Simulation summary

Within vdW-DF-cx, HfMoN2 (space group C2/m) is found to have a heat of formation of -1.45 eV per atom. MgGeO3 (magnesium metagermanate) (space group R32) was studied in GGA-PBE, where its heat of formation equals -2.08 eV per atom. In experiments on MgGeO3 (phase not stated), the formation enthalpy is -1208.3 kJ/mol (298 K). Within PET-OMat-S (machine-learned potential), rock-salt yttrium arsenide (space group Fm-3m) is found to have a heat of formation of -1.56 eV per atom. As measured, YAs (Fm-3m) has a formation enthalpy of -324 kJ/mol (298 K, thermochemical tables). Within PET-OMat-S (machine-learned potential), PbMg3S2Se2 (space group Cmmm) is found to have a heat of formation of -1.04 eV per atom. MgHg3Te4 (space group Cm) was studied in MACE-MPA-0 (machine-learned potential), where its heat of formation equals -0.36 eV per atom. Within WC, CaFe2HfO6 (space group R32) (remark: doubtful: it includes the strain energy of another functional's geometry) is found to have a heat of formation of -2.39 eV per atom. Within SevenNet-0 (machine-learned potential), Cd3SSe2 (space group P3m1) is found to have a heat of formation of -0.63 eV per atom. LaAgSb2 (space group P4/nmm) was studied in DFT-LDA (remark: doubtful: it includes the strain energy of another functional's geometry), where its heat of formation equals -0.77 eV per atom. Pd3AuCu4 (space group Pmm2) was studied in r²SCAN (remark: doubtful: it includes the strain energy of another functional's geometry), where its heat of formation equals -0.10 eV per atom. Mg3ZnO4 (space group P4/mmm) was studied in optB86b-vdW, where its heat of formation equals -2.61 eV per atom. V2SSe3 (space group P3m1) was studied in DFT-LDA (remark: doubtful: it includes the strain energy of another functional's geometry), where its heat of formation equals -0.81 eV per atom. TaNbCN (space group R3m) was studied in WC (remark: doubtful: it includes the strain energy of another functional's geometry), where its heat of formation equals -0.94 eV per atom.